How well do first-principles methods describe delafossite CuInO2?

Lattice constant c. Calculations give 17.28 Å with MS2, 17.07 Å with DFT (LDA), 17.59 Å with revPBE, 17.33 Å with PBE0, 17.34 Å with DFT-HSE06, 17.61 Å with BEEF-vdW, 17.38 Å with DFT-r2SCAN, 17.44 Å with PBE+D3, 17.6 Å with BLYP, 17.41 Å with vdW-DF3-opt2, 17.18 Å with HSEsol, 17.54 Å with revPBE+D3, 17.31 Å with DFT-PBEsol and 17.48 Å with DFT-PBE. Experiment gives 17.388 Å (delafossite) and 17.39 Å (3-layer polytype, powder).

Lattice constant a. Calculations give 3.303 Å with SCAN, 3.311 Å with DFT-r2SCAN, 3.395 Å with RPBE, 3.427 Å with vdW-DF2, 3.31 Å with DFT-HSE06, 3.272 Å with DFT (LDA), 3.337 Å with optB88-vdW, 3.309 Å with DFT-PBEsol, 3.36 Å with DFT-PBE, 3.309 Å with PBE0, 3.273 Å with HSE06+D3, 3.371 Å with BEEF-vdW, 3.312 Å with revPBE+D3 and 3.283 Å with r2SCAN0. In the lab it is 3.29 Å (3-layer polytype, powder) and 3.292 Å (delafossite).

Volume. Calculations give 13.38 Å³/atom with PET-OMAD-S+D3(BJ) (machine-learned potential), 13.88 Å³/atom with PBE+D3(BJ), 13.8 Å³/atom with TM, 13.7 Å³/atom with PBE0, 13.56 Å³/atom with r2SCAN+U+rVV10, 13.69 Å³/atom with SG4, 13.65 Å³/atom with PET-MAD-S 1.6 (machine-learned potential), 13.28 Å³/atom with DFT (LDA), 13.71 Å³/atom with DFT-HSE06, 14.06 Å³/atom with optB88-vdW, 13.9 Å³/atom with PBE+D3, 14.27 Å³/atom with DFT-PBE, 13.67 Å³/atom with DFT-r2SCAN and 13.71 Å³/atom with PBEsol+U. In the lab it is 13.60 Å³/atom (diffraction).

Highest zone-center phonon (calculated without LO-TO splitting). Calculations give 676 cm⁻¹ with SCAN, 659 cm⁻¹ with PET-MAD, harmonic, on a structure that the potential relaxed and DFT didn't, 658.1 cm⁻¹ with SOGGA, 669.5 cm⁻¹ with DFT-r2SCAN, 697 cm⁻¹ with HSEsol, 622.1 cm⁻¹ with optB88-vdW, 625.8 cm⁻¹ with DFT-PBE, 677.9 cm⁻¹ with PBE0, 682 cm⁻¹ with DFT (LDA), 644 cm⁻¹ with optB86b-vdW, 627 cm⁻¹ with PET-OMat, harmonic, on a structure that the potential relaxed and DFT didn't, 652 cm⁻¹ with WC, 618.1 cm⁻¹ with SevenNet-l3i5 (machine-learned potential) and 655.5 cm⁻¹ with DFT-PBEsol. In the lab it is 678 cm⁻¹ (3-layer polytype, powder, Raman).